## trigonal As1 In6 N1 P4 (space group P3m1, no. 156)
rev-vdW-DF2 results
V/N: 24.7 A^3/atom

## hexagonal-diamond Ge (space group P63/mmc), +3% uniaxial strain along [1-100]
PBEsol results
V/N: 23.2 A^3/atom
observed: unstrained Ge (Fd-3m): volume = 22.63 Å³/atom (298 K, diffraction)

## orthorhombic Ge3 La2 Ni1 (space group Pmm2, no. 25)
PBEsol results
V/N: 21.5 A^3/atom

## rock-salt burnt lime
r2SCAN+D3(BJ) results
V/N: 13.6 A^3/atom
observed: volume = 13.91 Å³/atom (diffraction)

## orthorhombic Mn1 Nb1 Ru1 Ti1 (space group Cmm2, no. 35)
SOGGA results
V/N: 13.9 A^3/atom

## cubic Al1 Ga3 N4 (space group P-43m, no. 215), +1.6% biaxial strain in the (001) plane
PBEsol results
V/N: 11.3 A^3/atom

## cubic Ba2 Mn1 O6 Te1 (space group Fm-3m, no. 225), +0.75% biaxial strain in the (001) plane
MACE-MPA-0 (machine-learned potential) results
remark: not the ground state
V/N: 14.7 A^3/atom
observed: unstrained Ba2 Mn1 O6 Te1 (Fm-3m): volume = 13.82 Å³/atom (2 K, diffraction)

## trigonal Al8 Hf1 Ti3 (space group P3m1, no. 156)
PBEsol results
V/N: 16.0 A^3/atom